{"formula": "trigonal Ga4TeSe3", "sg": "P3m1, No. 156", "case": "neutral Ga monovacancy (site 1 of 4), 32-atom cell, from the pure elements", "xc": "rVV10", "defect formation enthalpy ΔHf [eV]": 2.46}
{"formula": "monoclinic HZO (HfZrO4)", "sg": "Pc, No. 7", "case": "(010) face, 15.0 Å film", "xc": "PBE", "remark": "doubtful: it includes the strain energy of another functional's geometry", "surface energy γ [J/m²]": 1.96}
{"formula": "monoclinic Mg6CdZnO8", "sg": "P2/m, No. 10", "xc": "HSE06+D3(BJ)", "calculated width of the largest electronic gap close to EF [eV]": 4.426, "calculated HOMO-LUMO energy gap ΔEHL [eV]": 4.426}
{"formula": "rock-salt magnesium oxide", "case": "(001) face, 17.0 Å film", "xc": "r2SCAN", "remark": "doubtful: it includes the strain energy of another functional's geometry", "surface energy γ [J/m²]": 1.17, "expt.": "surface energy = 1.2 J/m² ((001) face, extrapolated to 0 K)"}
{"formula": "double perovskite cesium silver indium bromide", "xc": "HSEsol", "remark": "doubtful", "calculated width of the largest electronic gap close to EF [eV]": 1.228, "expt.": "optical gap = 2.36 eV (powder, diffuse reflectance)"}
{"formula": "trigonal Cr2CN", "sg": "P-3m1, No. 164", "xc": "WC", "net magnetization [μ_B/atom]": 0.21}
{"formula": "orthorhombic platinum silicide", "case": "Sb substituting for Si, 25% Sb", "xc": "PBEsol", "D(E) averaged from about 0.4 eV below to about 0.4 eV above EF [states/eV per atom]": 0.308}
{"formula": "rhombohedral ruthenium aluminide (RuAl)", "sg": "R-3m, No. 166", "case": "neutral Ru antisite on the Al site, under +1% of biaxial strain in the (111) plane, 32-atom cell", "xc": "revPBE", "D(E) averaged from about 0.4 eV below to about 0.4 eV above EF [states/eV per atom]": 0.827}
{"formula": "tetragonal Ti2NbN3", "sg": "I4/mmm, No. 139", "case": "(001) face, 12.8 Å film", "xc": "PBEsol", "D(E) averaged from about 0.2 eV below to about 0.2 eV above EF [states/eV per atom]": 0.471}
{"formula": "Ga2AlPAs2", "sg": "P3m1", "xc": "PBEsol", "mh* (harmonic average over directions) [m_0]": 0.144, "Voigt–Reuss–Hill shear modulus [GPa]": 44.49, "E_Hill [GPa]": 111.5, "stiffness matrix element C11 [GPa]": 143.6, "stiffness matrix element C12 [GPa]": 46.34}
{"formula": "rhombohedral thallium(I) oxide (Tl2O)", "sg": "R-3m, No. 166", "case": "nanosheet, 1 layer", "xc": "PBE+D3(BJ)", "electron affinity (EA) [eV]": 3.81}
{"formula": "Sc4S3Se3", "case": "neutral S monovacancy (3-fold site) in a sheet, 20-atom cell", "xc": "r2SCAN", "remark": "doubtful", "work function [eV]": 4.78}
{"formula": "Li2O", "sg": "Fm-3m", "case": "(111) surface, 13.4 Å film", "xc": "PBE", "electron affinity (EA) [eV]": 0.98}
{"formula": "bcc iron", "sg": "Im-3m, No. 229", "case": "(001) face, 21.3 Å film", "xc": "PBE+rVV10L", "D(E) averaged from about 0.2 eV below to about 0.2 eV above EF [states/eV per atom]": 1.084, "spin polarisation near the Fermi level [%]": 14.93, "maximum spin magnetic moment on a single atom [Bohr magnetons]": 2.954}
{"formula": "tetragonal W4BO", "sg": "I-4m2, No. 119", "case": "(100) face, 6.5 Å film", "xc": "RPBE", "work function [eV]": 4.15}
{"formula": "monoclinic HfGeZrTiO8", "sg": "Pm, No. 6", "case": "N substituting for O (next to 1 Hf and 2 Ti), 6.25% N", "xc": "LAK", "M_tot per cell [Bohr magnetons]": 1, "maximum spin magnetic moment on a single atom [Bohr magnetons]": 0.586}
{"formula": "rhombohedral CuFeTi2O6", "sg": "R3, No. 146", "case": "Ga substituting for Ti (site 2 of 2), 1 in 8", "xc": "PBEsol", "substitution energy E_sub [eV]": 4.37}
{"formula": "monoclinic Si2GeN4", "sg": "P21/m, No. 11", "case": "(010) face, 4.5 Å film", "xc": "PBE", "average nearest-neighbor distance ⟨dNN⟩ [Å]": 1.707, "vertical distance between the film's topmost and bottommost nuclei [Å]": 3.665, "minimum nearest-neighbour distance [Å]": 1.620}
{"formula": "8H-zinc sulfide", "case": "N substituting for S (site 4 of 4), 12.5% N", "xc": "r2SCAN", "M_tot per cell [Bohr magnetons]": 0.978, "maximum spin magnetic moment on a single atom [Bohr magnetons]": 0.577}
{"formula": "hexagonal AuZn", "sg": "P63/mmc, No. 194", "case": "(10-10) face, 13.6 Å film", "xc": "RPBE", "remark": "doubtful: it includes the strain energy of another functional's geometry", "surface energy γ [J/m²]": 0.50}
{"formula": "scheelite-type silver perrhenate", "case": "(001) face, 5.8 Å film", "xc": "r2SCAN", "average nearest-neighbor distance ⟨dNN⟩ [Å]": 1.861, "vertical distance between the film's topmost and bottommost nuclei [Å]": 4.957, "minimum nearest-neighbour distance [Å]": 1.731}
{"formula": "tetragonal tungsten digermanide (WGe2)", "sg": "I4/mmm, No. 139", "case": "(100) face, 5.0 Å film", "xc": "SevenNet-0 (machine-learned potential)", "surface energy γ [J/m²]": 1.14}
{"formula": "zinc-blende ZnSe", "sg": "F-43m", "case": "(110) surface, 8.0 Å film", "xc": "PET-OMat-S (machine-learned potential)", "surface energy γ [J/m²]": 0.30, "expt.": "surface energy = 0.6 J/m² ((110) face, fracture energy, fracture experiments)"}
{"formula": "rhombohedral Mg2TiGeO6", "sg": "R3, No. 146", "xc": "PBE", "formation energy from the elements [eV atom⁻¹]": -2.46}